Simulation summary

formula & space group & system & theory & remark & result & experiment \\
\hline
trigonal Hf$_2$P$_2$S & #164 & - & PBE & - & E$_{form}$ -0.82 eV atom⁻¹ & - \\
rock-salt SrO & #225 & at 10 gigapascals & PBE+D3 & doubtful & calculated energy band gap 3.26 eV & SrO (Fm-3m) at ambient pressure: band gap 5.77 eV \\
hexagonal ZnTe & #186 & - & PBE+D3 & - & bulk modulus 49 GPa & ZnTe (zincblende, F-43m): bulk modulus 51 GPa \\
cubic ZnS & - & uniaxially strained by -2.4% along [110], zero transverse strain & PBE & - & ΔE vs. the undeformed cell 4.602 meV/atom; uniaxial stress (tension positive) -3.054 GPa & - \\
trigonal ordered Cd$_{0.25}$Zn$_{0.75}$S & #156 & - & WC & - & Voigt–Reuss–Hill shear modulus 26.29 GPa; Young's modulus (Voigt–Reuss–Hill average) 71.33 GPa; elastic stiffness coefficient c$_{11}$ 116.8 GPa; elastic stiffness coefficient c$_{12}$ 65.62 GPa; elastic stiffness coefficient c$_{13}$ 58.53 GPa & - \\
hexagonal Hf$_3$Mg$_2$O$_8$ & #186 & - & r²SCAN+rVV10 & doubtful: it includes the strain energy of another functional's geometry & E$_{form}$ -3.57 eV atom⁻¹ & - \\
monoclinic ordered Hf$_{0.5}$Ti$_{0.5}$O$_2$ & #12 & +4.5% (001) biaxial strain, out-of-plane dimension fixed & PBE & - & calculated energy band gap 3.06 eV & Hf0.5Ti0.5O2 (orthorhombic, Pbcn): optical gap 3.42 eV (film, as deposited, indirect allowed transition, XPS Hf:Ti 0.48:0.52, optical absorption) \\
KLaZr2O6 & Pmm2 & - & r²SCAN & - & calculated energy band gap 3.76 eV & - \\
orthorhombic ScLaSb$_4$ & #38 & - & PET-OMat-S (machine-learned potential) & - & E$_{form}$ -0.66 eV atom⁻¹ & - \\
trigonal AlSc$_5$N$_6$ & #157 & - & PET-MAD-S 1.6 (machine-learned potential) & - & lowest optical phonon frequency at Γ (imaginary shown as negative) 203.0 cm^-1 & - \\
tetragonal Sn$_2$CuSbBr$_8$ & #99 & - & rev-vdW-DF2 & - & theoretical density 4.589 g/cm^3; mean nearest-neighbor separation 2.778 Å; lattice parameter a 5.412 Å; lattice constant c 13.12 Å; avg. 1NN shell distance (Br site) 2.846 Å & - \\
monoclinic ordered SnS$_{0.75}$Se$_{1.25}$ & #8 & -1% (100) biaxial strain & PBEsol+D3(BJ) & - & calculated direct gap E$_g$,dir 0.626 eV & - \\
trigonal ReWSe$_2$Te$_2$ & #156 & - & r²SCAN+D3(BJ) & - & E$_{form}$ -0.13 eV atom⁻¹ & - \\
monoclinic Zn$_4$SbB$_3$O$_{10}$ & #8 & keeping the Cd$_4$SbB$_3$O$_{10}$ lattice & PBE+D3 & - & electron band mass 1.00 mₑ & - \\
TiGe & F-43m & on the lattice of SnGe & PBE & - & calculated energy band gap 0.38 eV & - \\
cubic Sr$_2$SbPO$_6$ & #225 & - & r²SCAN & - & calculated energy band gap 2.27 eV & - \\
L12 ScGa3 & Pm-3m & - & PBE & - & E$_{form}$ -0.50 eV atom⁻¹ & - \\
tetragonal Ga$_2$PdPt & #123 & - & r²SCAN & - & density of states N(E) averaged over approximately E$_F$ ± 0.2 eV 0.332 states/eV per atom; average electron speed at the Fermi level 8.747 10⁵ m/s & - \\
trigonal ordered Ga$_{0.75}$Al$_{0.25}$P & #156 & under uniaxial strain of -1% in the [0001] direction & LDA & - & average volume per atom 20.0 A^3/atom & - \\
SiO2 & C2/c & - & PBE & - & average volume per atom 15.5 A^3/atom & volume 17.22 Å³/atom (diffraction) \\
CrFeO3 & R32 & +2.25% biaxial strain in the (11-20) plane, other dimensions held & PBE & - & calculated direct gap E$_g$,dir 0.518 eV & unstrained CrFeO3 (alloy, R-3c): band gap 1.67 eV (diffuse reflectance at room temperature) \\
orthorhombic Sc$_4$YN$_5$ & #71 & -2% (100) biaxial strain & PBE & - & ΔE vs. the undeformed cell 13.94 meV/atom; mean in-plane stress σ$_∥$ (positive = tensile) -9.215 GPa & - \\
rhombohedral ordered Sc$_{0.375}$In$_{0.125}$Al$_{0.5}$N & #166 & - & PET-MAD-S 1.6+D3(BJ) (machine-learned potential) & - & bulk modulus 229 GPa & - \\
trigonal ordered Si$_{0.125}$Ge$_{0.875}$ & #156 & - & PBEsol & - & average volume per atom 22.4 A^3/atom & - \\
tetragonal RuTiCa$_2$O$_6$ & #87 & - & PBE+rVV10L & - & average volume per atom 11.5 A^3/atom & - \\
Pb3Zr2TiO9 & Amm2 & at 2 GPa & PBE & - & largest O–ligand distance in the first coordination shell 2.162 Å; volumetric change -1.757 % & - \\
rhombohedral PtSr$_4$O$_6$ & #167 & under uniaxial strain of +2% in the [1-100] direction & HSE06@PBE & - & calculated direct gap E$_g$,dir 3.942 eV & - \\
trigonal MoTaS$_2$Se$_2$ & #156 & - & r²SCAN+rVV10 & doubtful: it includes the strain energy of another functional's geometry & E$_{form}$ -0.97 eV atom⁻¹ & - \\
monoclinic Au$_4$Co$_4$YLaAs$_4$ & #6 & under uniaxial strain of -1% in the [100] direction & PBEsol & - & calculated energy band gap 0.00 eV & - \\
rhombohedral AlInO$_3$ & #155 & under uniaxial strain of +3% in the [1-100] direction & SevenNet-0 (machine-learned potential) & - & ΔE vs. the undeformed cell 6.038 meV/atom; uniaxial stress (tension positive) 5.831 GPa & - \\
tetragonal TaTiVC$_3$ & #107 & +0.8% (001) biaxial strain & PBE & - & average volume per atom 10.3 A^3/atom & - \\
tetragonal TaYO$_4$ & #115 & - & LDA & - & lattice parameter a 3.533 Å; lattice constant c 5.273 Å; theoretical density 8.423 g/cm^3; mean nearest-neighbor separation 2.092 Å & TaYO4 (phase not stated): density 7.5 g/cm³ (Nb-activated phosphor) \\